First-principles data

r2SCAN+U run on Ba6Ni5O16 [Cm] finished: volume = 15 A^3/atom
r²SCAN run on Dy2SiTe [R-3m] finished: volume = 27 A^3/atom
r²SCAN run on TiNi6Al [P4/mmm] finished: volume = 11 A^3/atom
r2SCAN+rVV10 run on NiIBr [P6_3mc] finished: volume = 26 A^3/atom
r2SCAN+D3 run on LiCl·6H2O [Fmm2] finished: volume = 8 A^3/atom
r²SCAN run on ThNi3Pt2 [P6/mmm] finished: volume = 16 A^3/atom
r²SCAN run on Gd2IrIn8 [P4/mmm] finished: volume = 24 A^3/atom
PBE run on Ag4GeTe3 [R-3m] finished: volume = 26 A^3/atom
r2SCAN+U run on Ca2CoFeO6 [R-3] finished: volume = 11 A^3/atom
r²SCAN run on strontianite (strontium carbonate) [Pnma] finished: volume = 13 A^3/atom; vs observed: volume = 12.84 Å³/atom (diffraction)
r2SCAN+rVV10 run on AgHgI3 [Cc] finished: volume = 37 A^3/atom
r2SCAN+rVV10 run on CsBaInThTe5 [Cmc2_1] finished: volume = 40 A^3/atom
r²SCAN run on Ir2MoO6 [P312] finished: volume = 11 A^3/atom
r2SCAN+rVV10 run on ScZr2ICl6 [P312] finished: volume = 27 A^3/atom
r2SCAN+D4 run on (C2N2SCl2)(Cl2) [P2_1/m] finished: volume = 22 A^3/atom
PBE run on PrMn2Si2 [I4/mmm] finished: volume = 17 A^3/atom; vs observed: volume = 17.04 Å³/atom (diffraction)
r2SCAN+U run on GeVO4 [Cc] finished: volume = 9 A^3/atom
r²SCAN run on ZrNb4O8 [P6_3/mmc] finished: volume = 12 A^3/atom
r2SCAN+rVV10 run on NaAuTe [P6_3/mmc] finished: volume = 26 A^3/atom; vs observed: volume = 25.54 Å³/atom (diffraction)
r²SCAN run on Mn3RhH [P63/mmc] finished: volume = 12 A^3/atom
r2SCAN+rVV10 run on YGeI [P-3m1] finished: volume = 29 A^3/atom
r²SCAN run on chromium(II) sulfide [P6_3/mmc] finished: volume = 16 A^3/atom; vs observed: volume = 14.81 Å³/atom (diffraction)
r²SCAN run on MgPd2Sb [Fm-3m] finished: volume = 17 A^3/atom
r2SCAN+U run on Fe4F13 [C2/m] finished: volume = 13 A^3/atom